DFT results

PET-OMat-S (machine-learned potential) predicts that antiperovskite Sc₃InN (-2.4% uniaxial strain along [110]) has a volume of 17.6 Å^3/atom. When unstrained Sc3InN (Pm-3m) is measured, the volume is 17.60 Å³/atom (diffraction).
PBEsol gives hexagonal KAgF₂ in #194 (-1.5% biaxial strain in the (11-20) plane) a volume of 16.0 Å^3/atom.
BLYP gives ferroelectric LiNbO3 in R3c (+2% biaxial strain in the (0001) plane) a volume of 11.7 Å^3/atom. Experimentally, unstrained LiNbO3 (R3c) has a volume of 10.62 Å³/atom (293 K, diffraction).
r²SCAN+D3(BJ)-ATM gives rhombohedral Na₃WO₃F₃ in #146 a volume of 13.0 Å^3/atom.
r²SCAN predicts that C40 VSi2 in P6422 has a volume of 12.5 Å^3/atom. Experiment gives it a volume of 12.82 Å³/atom (diffraction).
HSE06 predicts that orthorhombic Ti₃Ir₂NiGa₂Al in #38 has a volume of 14.5 Å^3/atom.
r²SCAN gives cubic CoIn in #221 a volume of 15.0 Å^3/atom.
HSE06 predicts that tetragonal ordered Hf₀.₅Zr₀.₅IrAs in #115 has a volume of 18.8 Å^3/atom.
r²SCAN predicts that tetragonal Au₅Li in #123 has a volume of 16.7 Å^3/atom.
optB88-vdW gives MgHg3S2Te2 in R3m a volume of 31.0 Å^3/atom.
LDA predicts that hexagonal Hf₄AuC₂As in #187 has a volume of 15.4 Å^3/atom.
BEEF-vdW predicts that chalcopyrite AgFeSe₂ has a volume of 24.9 Å^3/atom.
HSE06 predicts that LiO in P-6m2 has a volume of 8.2 Å^3/atom. Experiment gives LiO (P63/mmc) a volume of 8.47 Å³/atom (diffraction).
PBEsol gives stannite-type Cu₂ZnSiTe₄ a volume of 26.0 Å^3/atom.
HISS predicts that cubic HfRhNiSn in #216 has a volume of 15.9 Å^3/atom.
PET-OMAD-S (machine-learned potential) predicts that hexagonal Zr₂PtPdAl₂ in #187 has a volume of 16.8 Å^3/atom.
HSE06 predicts that CaAuAl in P-62m has a volume of 21.6 Å^3/atom.
r²SCAN gives marcasite-type RuN₂ a volume of 9.0 Å^3/atom.
r²SCAN gives monoclinic KSbSe₂ in #15 a volume of 33.6 Å^3/atom. In experiments on KSbSe2 (P-1), the volume is 30.48 Å³/atom (diffraction).
MACE-MPA-0 (machine-learned potential) gives CaCo2SiGa in I4mm a volume of 15.9 Å^3/atom.
r²SCAN+rVV10+SOC predicts that Ir2TiAl4 in R-3m has a volume of 15.2 Å^3/atom.
MS1 predicts that GeSi4 in I-4m2 (at 0.5 GPa) has a volume of 20.5 Å^3/atom.
r²SCAN predicts that D019 Fe3Ga in P63/mmc (-1.6% biaxial strain in the (10-10) plane) has a volume of 12.1 Å^3/atom. Experimentally, unstrained Fe3Ga (Pm-3m) has a volume of 12.45 Å³/atom (diffraction).
GFN1-xTB (tight binding) predicts that tetragonal ordered InP₀.₈As₀.₂ in #119 has a volume of 26.9 Å^3/atom.